SnZnS2, nanosheet by PBE (remark: doubtful) -> valence band maximum below the vacuum level 6.1 eV
K2PbSiTe4 in C2/m, (010) surface, 6.3 Å thick film by PBE -> valence band maximum below the vacuum level 3.5 eV
anatase-type zirconium(IV) oxide in I41/amd, (001) surface, 10.8 Å thick film by LDA -> valence band maximum below the vacuum level 6.3 eV
tungsten(IV) sulfide in P63/mmc, nanosheet, 3L by PBE0@PBE -> valence band maximum below the vacuum level 5.7 eV [expt.: WS2 (R3m): ionisation energy 5.74 eV (film, 1 layer)]
chalcopyrite AgGaSe2 in I-42d, (110) surface, 4.3 Å film by PBE -> valence band maximum below the vacuum level 6.0 eV
KO4Cl in Pnma, (001) surface, 11.2 Å film by PBE0@PBE -> valence band maximum below the vacuum level 9.1 eV
NaAgO in I4/mmm, (110) surface, 19.9 Å thick film by PBE+D3 -> valence band maximum below the vacuum level 3.8 eV
BiSbTe3 in C2/m, sheet, 2 layers by vdW-DF-C09 -> valence band maximum below the vacuum level 4.9 eV
alpha-cristobalite silicon(IV) oxide, (001) surface, 5.3 Å thick film by PBE+D3(BJ) -> valence band maximum below the vacuum level 7.7 eV [expt.: SiO2 (amorphous): ionisation energy 9.4 eV]
Sb2SeTe2 in Pm, nanosheet, 2L by PBE+D3(BJ) (remark: doubtful) -> valence band maximum below the vacuum level 5.0 eV
beta-copper monochloride, (10-10) surface, 9.9 Å thick film by vdW-DF -> valence band maximum below the vacuum level 5.6 eV
ordered In0.5Al0.5P0.5As0.5 in R3m, (11-20) surface, 8.1 Å thick film by HSE06@PBE -> valence band maximum below the vacuum level 5.7 eV
monoclinic indium digermanate, (110) surface, 10.5 Å thick film by vdW-DF2 -> valence band maximum below the vacuum level 7.6 eV
scheelite-type hafnium(IV) silicate in I41/a, (001) surface, 5.3 Å thick film by PBE -> valence band maximum below the vacuum level 7.4 eV
mohite (dicopper tin trisulfide), (010) surface, 16.9 Å thick film by r2SCAN -> valence band maximum below the vacuum level 4.9 eV [expt.: Cu2SnS3 (Cc): ionisation energy 5.18 eV (powder, photoemission yield spectroscopy)]
3R-moly disulfide, nanosheet, 1L by r2SCAN+rVV10 -> valence band maximum below the vacuum level 6.1 eV [expt.: MoS2 (2H monolayer, P63/mmc): ionisation energy 6.02 eV (monolayer, UPS)]